First-principles data

Crystal; Symmetry; Case; Functional; Remark; Result; measured
monoclinic Ga2O3; -; -; DD-RSH-CAM; -; calculated bandgap 5.91 eV; band gap = 4.8 eV
LaRh2Si2N; I4/mmm; +3% biaxial strain in the (100) plane; HSE06; without LO-TO splitting; maximum zone-center phonon frequency (no LO-TO splitting) 879 cm⁻¹; -
Sr2LaRuO6; R-3; -; rSCAN; "not the ground state; doubtful: it includes the strain energy of another functional's geometry"; formation energy per atom -2.66 eV per atom; -
YOF; P4/nmm, tetragonal; -; PBEsol; -; calculated min. direct gap 2.572 eV; YOF (R-3m): band gap = 7.2 eV (powder)
1T-PdSe2; -; pressure: 20 GPa; rev-vdW-DF2; -; atomic volume 17.1 Å3/atom; PdSe2 (Pbca) at ambient pressure: volume = 21.20 Å³/atom (diffraction)
ZnSrO2; Pnma, orthorhombic; pressure: 8 GPa; HSE06; -; calculated bandgap 4.07 eV; ZnSrO2 (Pnma): band gap = 3.95 eV (nanostructure, optical absorption edge)
Sr2TeF2; I4/mmm; -; HSE06; -; calculated bandgap 3.14 eV; -
Sn2GeSi2; R-3m, rhombohedral; biaxially strained by +1.6% in the (0001) plane; LDA; -; atomic volume 26.2 Å3/atom; -